Compound	Space group	System	lab value	Method	Remark	Result
Ti3Sn	Cmcm	-1% biaxial strain in the (010) plane	Ti3Sn (Cmcm): a = 5.87, b = 10.37, c = 4.76 Å (93 K, powder X-ray diffraction, on the paper's own axes); unstrained Ti3Sn (P63/mmc): density 6 g/cm³	DFT (PBE)	-	length of lattice vector a 5.715 Å; b lattice parameter 10.60 Å; c lattice constant 4.699 Å; theoretical density 6.121 g/cc; average nearest-neighbour interatomic distance 2.806 Å; minimum first-shell coordination distance d_min of Ti 2.752 Å
SnGeS2TeSe	-	2D sheet, uniaxial strain of +2% in the sheet plane, transverse to the shortest primitive vector	-	DFT (PBE)	doubtful	density of states within about 0.2 eV of the Fermi energy 0.249 states/eV per atom
manganese nickel gallium nitride (Mn2NiGaN)	P4/mmm, tetragonal	-	-	DFT (PBEsol)	-	calculated bandgap 0.0 eV
Bi5Sb3	R3m	-	-	DFT (PBE)	without LO-TO splitting	ω_max(Γ) 126 cm-1
ZnInAlO4	Imma	+1.12% shear strain between [100] and [001]	-	DFT (PBE)	doubtful	directional harmonic mean hole mass ⟨1/mh*⟩⁻¹ 1.576 m0
GeBi4Te7	P-3m1, trigonal	at a pressure of 2 GPa	GeBi4Te7 (P-3m1) at ambient pressure: band gap 0.22 eV (0 K)	HSE06@PBE	doubtful: the step to a band edge, which was taken from another method's bands, may not hold here	calculated bandgap 0.5 eV
strontium titanium lead oxide (Sr2TiPbO6)	P4/mmm, tetragonal	at a pressure of 3 GPa	-	DFT (PBEsol)	-	calculated bandgap 0.6 eV
hafnium cobalt palladium germanide (Hf3CoPd2Ge3)	Amm2, orthorhombic	-	-	optB88-vdW	doubtful: it includes the strain energy of another functional's geometry	formation energy -0.7 eV atom⁻¹
Cu3Sn intermetallic	P63/mmc, hexagonal	biaxially strained by -2% in the (0001) plane	unstrained Cu3Sn (Cmcm): band gap 0 eV (metallic, no gap)	DFT-LDA	-	calculated bandgap 0.0 eV
lead strontium titanium oxide (PbSrTi2O6)	P4mm, tetragonal	-	Pb0.5Sr0.5TiO3 (alloy): optical gap 3.55 eV (film)	DFT (PBEsol)	-	calculated bandgap 1.9 eV
rhombohedral Sb	-	-	-	PBE+D3(BJ)	doubtful	density of states within about 0.2 eV of the Fermi energy 0.074 states/eV per atom
strontium titanium tin oxide (Sr2TiSnO6)	Fm-3m, cubic	-	-	SevenNet-l3i5 (machine-learned potential)	-	formation energy -2.7 eV atom⁻¹
hafnium vanadium oxide (Hf3VO8)	C2/m, monoclinic	-	-	DFT (PBEsol)	-	mean atomic volume 12 Å³/atom
La3RuAl2O9	Cmmm	-	-	hybrid DFT (HSE06)	-	calculated bandgap 0.0 eV
molybdenum sulfide (MoS2)	-	2D sheet, isotropic in-plane strain of -1.2%	-	DFT (PBEsol)	-	wavenumber of the lowest-lying optical phonon at the Brillouin zone centre (negative if imaginary) 287.6 cm-1
magnesium copper arsenide (Mg3Cu3As4)	P-43m, cubic	biaxially strained by +2% in the (001) plane	-	DFT (PBE)	-	theoretical density 4.500 g/cc; average nearest-neighbour interatomic distance 2.538 Å; minimum first-shell coordination distance d_min of Mg 2.699 Å; longest Mg–neighbour distance in the first coordination sphere 3.005 Å; (001) out-of-plane strain -2.343 %
BaTi2HfO6	P4/mmm	-	-	DFT (PBE)	-	density of states within about 0.2 eV of the Fermi energy 0.480 states/eV per atom
W2GeSiO8	Pmmm, orthorhombic	-	-	DFT-LDA	doubtful	density of states within about 0.4 eV of the Fermi energy 0.333 states/eV per atom
B2 RuAl	-	+2.4% uniaxial deformation along [001]	-	DFT-LDA	-	density of states within about 0.2 eV of the Fermi energy 0.807 states/eV per atom; Fermi velocity averaged over the Fermi surface 5.448 10⁵ m/s
Ga4Al4Sb3As5	Pm, monoclinic	-	-	RPBE	-	calculated Eg^dir 0.268 eV
Ca2SO	P4/mmm, tetragonal	-	-	DFT (PBEsol)	-	effective mass of electrons 0.39 m0
Sn2GeSi2	Imm2, orthorhombic	+1.2% uniaxial deformation along [100]	-	PET-OMAD-S (machine-learned potential)	-	mean atomic volume 26 Å³/atom
beryllium zinc telluride (BeZn3Te4)	Cc, monoclinic	-	-	DFT (PBEsol)	-	calculated bandgap 1.5 eV
VCoSi	Amm2	+1.5% biaxial strain in the (001) plane	unstrained VCoSi (Pnma): volume 12.23 Å³/atom (293 K, diffraction)	DFT (PBEsol)	-	mean atomic volume 12 Å³/atom